LaLiAuAg (R3m) was studied in r2SCAN+SOC, where its E_f equals -0.41 eV atom⁻¹.
Within rev-vdW-DF2, AlBNAs (Amm2, orthorhombic) is found to have an electron effective mass m* of 0.54 mₑ.
Within WC, YZnNiPb2 (I-4m2) is found to have a density of states N(E) averaged over approximately EF ± 0.2 eV of 0.304 states/eV per atom.
Ag2InScSe3S (P1) was studied in DFT (LDA) (remark: doubtful: it includes the strain energy of another functional's geometry), where its E_f equals -0.65 eV atom⁻¹.
Within DFT-PBEsol, BaCaSb (I4/mmm, tetragonal) is found to have a cell volume per atom of 36.1 Å³/atom.
Within DFT-PBEsol, Sc₂NS (R3̄m, rhombohedral) is found to have an elastic stiffness coefficient c13 of 86.43 GPa, an elastic stiffness coefficient c33 of 269.7 GPa, an elastic stiffness coefficient c44 of 118.2 GPa, a Drude plasma energy ħω_p averaged over directions of 4.448 eV, a Drude ħω_p (ab-plane component) of 4.903 eV and a c-axis unscreened plasma energy of 3.361 eV.
CoPdNi₄ (Cmmm, orthorhombic) (ε_biax = +2.25% in the (001) plane) was studied in PBEsol+SOC, where its calculated band gap equals 0.00 eV.
Within DFT-r2SCAN, InAl₃SbAs₃ (P3m1, trigonal) (biaxially strained by +3% in the (101̄0) plane, cell otherwise fixed) is found to have a calculated band gap of 0.47 eV.
Hg₂Zn₃S₅ (R3m, rhombohedral) was studied in DFT (LDA), where its minimum optical phonon frequency ω_min at the Γ point (imaginary modes negative) equals 23.42 cm-1.
NaAgAl₂S₂Te₂ (C2, monoclinic) was studied in PET-OMAD-S (machine-learned potential), where its shear modulus (VRH average) equals 15.62 GPa, its VRH Young's modulus equals 40.92 GPa, its highest phonon frequency at q = 0 for the cell used in the calculation equals 418.2 cm-1, its Poisson's ratio (Voigt–Reuss–Hill average) equals 0.310, its longitudinal sound speed in the polycrystalline material equals 3.723 km/s and its shear sound speed (polycrystalline) equals 1.953 km/s.
MgCd₄SeTe₄ (Imm2, orthorhombic) was studied in DFT (LDA), where its electron effective mass m* equals 0.06 mₑ.
Ga₂S₂Te (I4₁md, tetragonal) was studied in evGW0@PBEsol, where its calculated band gap equals 3.45 eV.
CaCdGa3 (I-4m2) was studied in DFT-r2SCAN, where its cell volume per atom equals 20.9 Å³/atom.
BaLa₂Co (R3m, rhombohedral) was studied in HSE12s, where its calculated band gap equals 0.00 eV.
BaSrLa₄Zn₂O₁₀ (I422, tetragonal) was studied in DFT-HSE06, where its calculated band gap equals 4.74 eV.
Within DFT-PBEsol, hafnium silicate (HfSiO₄) (I4₁/amd, tetragonal) (ε_biax = -1% in the (110) plane) is found to have a minimum optical phonon frequency ω_min at the Γ point (imaginary modes negative) of 128.1 cm-1.
Within DFT-PBEsol, YRhC₂ (Amm2, orthorhombic) (+1% uniaxial strain parallel to [010]) is found to have a density of states N(E) averaged over approximately EF ± 0.2 eV of 0.209 states/eV per atom, an energy relative to the unstrained structure of 0.912 meV/atom and a uniaxial tensile stress (negative in compression) of 2.247 GPa.
Li₂AlRhO₄ (P2/m, monoclinic) was studied in N12 (remark: doubtful: it includes the strain energy of another functional's geometry), where its E_f equals -1.94 eV atom⁻¹.
Within DFT-HSE06, Lu₃YO (Pm3̄m, cubic) (under 0.5 GPa) (remark: without LO-TO splitting) is found to have a highest Γ-point phonon frequency of 213 cm-1.
copper(I) phosphate (Cu₃PO₄) (P3̄m1, trigonal) was studied in DFT (LDA), where its calculated minimum direct band gap equals 0.909 eV.
Experiment gives MgTe (F-43m) a band gap of 3.6 eV. Within GW (G₀W₀@PBE), magnesium telluride (MgTe) (P3m1, trigonal) is found to have a calculated minimum direct band gap of 3.622 eV.
When GaP (F-43m) at ambient pressure is measured, the volume is 20.24 Å³/atom (diffraction). Within SOGGA, gallium phosphide (GaP) (I4/m, tetragonal) (under 1 GPa) is found to have a cell volume per atom of 17.0 Å³/atom.
Y₃AuZn₂ (P3̄m1, trigonal) was studied in r2SCAN+SOC, where its cell volume per atom equals 22.7 Å³/atom.
In₂Al₄P₃As₃ (P3m1, trigonal) (ε_biax = -2% in the (0001) plane) was studied in DFT-r2SCAN, where its minimum optical phonon frequency ω_min at the Γ point (imaginary modes negative) equals 35.52 cm-1.